First-principles data

In experiments on FeCl2 (R-3m), the saturation moment per atom is 1.467 μB (single crystal, in a saturating field, 4.2 K, saturation magnetisation above the metamagnetic transition). rev-vdW-DF2 predicts that rhombohedral ferrous chloride (R-3m, no. 166) has a magnetic moment per atom of 1.33 μB/atom. r²SCAN gives rhombohedral Ga3GdO6 (R3, no. 146) a magnetic moment per atom of 0.70 μB/atom. r²SCAN predicts that tetragonal Ni2PdCo2(1 1 0) surface (I4mm, no. 107) (7.1 Å thick layer) has a magnetic moment per atom of 1.15 μB/atom. GGA-PBEsol gives a (110) film of Mn2PdNi (about 8 Å thick (on the ordered crystal's own axes), with Co for the outermost Mn) a magnetic moment per atom of 1.62 μB/atom. GGA-PBEsol gives orthorhombic FeThB4 (Cmmm, no. 65) a magnetic moment per atom of 0.06 μB/atom. r²SCAN gives hexagonal SnMn6YSi3Ge2 (P-6m2, no. 187) a magnetic moment per atom of 0.98 μB/atom. rev-vdW-DF2 gives rhombohedral cobalt aluminide (R-3m, no. 166) a magnetic moment per atom of 0.28 μB/atom. rev-vdW-DF2 predicts that orthorhombic CoCr3S4Br4 (Amm2, no. 38) has a magnetic moment per atom of 0.75 μB/atom. GGA-PBEsol gives triclinic Al2Fe3Si3(1 0 0) surface (P-1, no. 2) (8.4 Å thick layer) a magnetic moment per atom of 0.22 μB/atom. GGA-PBEsol gives orthorhombic CoFe2(0 1 0) surface (Fmmm, no. 69) (7.9 Å thick layer) a magnetic moment per atom of 2.32 μB/atom. r²SCAN predicts that rhombohedral AlBiTi2O6 (R3, no. 146) has a magnetic moment per atom of 0.18 μB/atom. GGA-PBE gives monoclinic MnSbS2Br (C2/m, no. 12) a magnetic moment per atom of 1.00 μB/atom. DFT-LDA predicts that tetragonal Al2PtCo(1 1 0) surface (P4/mmm, no. 123) (6.4 Å thick layer) has a magnetic moment per atom of 0.00 μB/atom. WC predicts that cubic ZnMn (Pm-3m, no. 221) has a magnetic moment per atom of 1.38 μB/atom. GGA-PBEsol predicts that monoclinic Ni3Co2Fe5(1 1 0) surface (P2/m, no. 10) (8.5 Å thick layer) has a magnetic moment per atom of 1.84 μB/atom. rev-vdW-DF2 gives a sheet of 1T-CrTe2 (P-3m1) (4 layers) a magnetic moment per atom of 0.81 μB/atom. GGA-PBEsol predicts that a (110) film of iron (approx. thickness 11 Å, Pd instead of the outermost Fe) (remark: doubtful) has a magnetic moment per atom of 0.69 μB/atom. When FePd (alloy, Fm-3m) is measured, the saturation moment per atom is 1.685 μB (magnetic induction). GGA-PBE predicts that FePd (P-6m2) has a magnetic moment per atom of 1.61 μB/atom. GGA-PBEsol predicts that tetragonal RuMnLaSi2 (I-4m2, no. 119) has a magnetic moment per atom of 0.50 μB/atom. DFT-LDA gives a sheet of CoPd5I2 (I4/mmm) (2 layers) a magnetic moment per atom of 0.49 μB/atom. GGA-PBEsol predicts that trigonal NiPtFe (P3m1, no. 156) has a magnetic moment per atom of 1.22 μB/atom. GGA-PBEsol gives the (110) surface of CoRuGeSi (P4mm) (6.6 Å film) a magnetic moment per atom of 0.14 μB/atom. GGA-PBE gives orthorhombic TiWO4(1 0 0) surface (Imm2, no. 44) (4.0 Å thick layer) a magnetic moment per atom of 0.31 μB/atom. r²SCAN gives the (101) surface of KFe2As2 (I4/mmm) (7.2 Å film) a magnetic moment per atom of 1.06 μB/atom. SCAN predicts that monoclinic MnSbSe2I (C2/m, no. 12) has a magnetic moment per atom of 1.00 μB/atom. GGA-PBE gives tetragonal Al2CuCo(1 1 0) surface (P4/mmm, no. 123) (4.0 Å thick layer) a magnetic moment per atom of 0.16 μB/atom. In the lab, Co (Fm-3m) shows a saturation moment per atom of 1.7 μB (fcc, approximate value). GGA-PBEsol predicts that cubic cobalt (Fm-3m, no. 225) has a magnetic moment per atom of 1.60 μB/atom. GGA-PBEsol gives monoclinic Ni2PtFe3(1 0 0) surface (C2/m, no. 12) (15.3 Å thick layer) a magnetic moment per atom of 1.63 μB/atom. r²SCAN gives the (110) surface of FePtNi2 (Pmmm) (6.4 Å film) a magnetic moment per atom of 1.26 μB/atom. GGA-PBE gives a (100) film of chromium dioxide (approx. thickness 9 Å, Se instead of the outermost O) a magnetic moment per atom of 0.70 μB/atom. GGA-PBEsol predicts that trigonal Ni2MgO3(10-10) surface (P-3m1, no. 164) (10.3 Å thick layer) (remark: doubtful) has a magnetic moment per atom of 0.44 μB/atom. r²SCAN predicts that orthorhombic VOTe (Cmmm, no. 65) has a magnetic moment per atom of 0.50 μB/atom.